Computed values

According to DFT-LDA, Ag2NiAu in P4/mmm (at 1.5 GPa) has a calculated band gap of 0.00 eV.
At the HSE level, tetragonal MgZnO₂ in I4̄2d (biaxial ε_∥ = +1.5%, (001) plane) shows a calculated band gap of 3.64 eV. In experiments on MgZnO2 (alloy, P63mc), the band gap is 4.5 eV (film).